Pd5ZnAs (space group P4/mmm, #123), on the lattice of MgPd5As by DFT (PBEsol) (remark: without LO-TO splitting) => highest optical phonon frequency at Γ 235 cm⁻¹
silver oxide (space group Fm-3m, #225) by MACE-MPA-0 (machine-learned potential) (remark: without LO-TO splitting) => highest optical phonon frequency at Γ 115 cm⁻¹; vs experimental value: Ag2O (Pn-3m): highest zone-centre phonon 540 cm⁻¹ (powder, 300 K, far-infrared absorption)
BiBa4Te2Br (space group I4/mmm, #139), on the lattice of Sr4BiTe2Br by DFT (PBEsol) (remark: without LO-TO splitting) => highest optical phonon frequency at Γ 144 cm⁻¹
ZnPt2ScLa (space group I-4m2, #119), -1.5% biaxial strain in the (001) plane by PET-OMAD-S (machine-learned potential) (remark: without LO-TO splitting) => highest optical phonon frequency at Γ 238 cm⁻¹
Ga7P3As2Sb2 (space group R3m), +3.6% shear strain between [11-20] and [0001] by r2SCAN meta-GGA (remark: without LO-TO splitting) => highest optical phonon frequency at Γ 365 cm⁻¹
CdHgC4N4S4 (space group I-4, #82), +3% uniaxial strain along [100], other dimensions held by r2SCAN meta-GGA (remark: without LO-TO splitting) => highest optical phonon frequency at Γ 2199 cm⁻¹; vs experimental value: unstrained CdHgC4N4S4 (I-4): highest zone-centre phonon 2120 cm⁻¹ (FTIR absorption)
Zn6S5O (space group Pm, #6) by r2SCAN meta-GGA (remark: without LO-TO splitting) => highest optical phonon frequency at Γ 456 cm⁻¹
cadmium germanium nitride (space group I-42d, #122) by PET-MAD-S 1.6 (machine-learned potential) (remark: without LO-TO splitting) => highest optical phonon frequency at Γ 773 cm⁻¹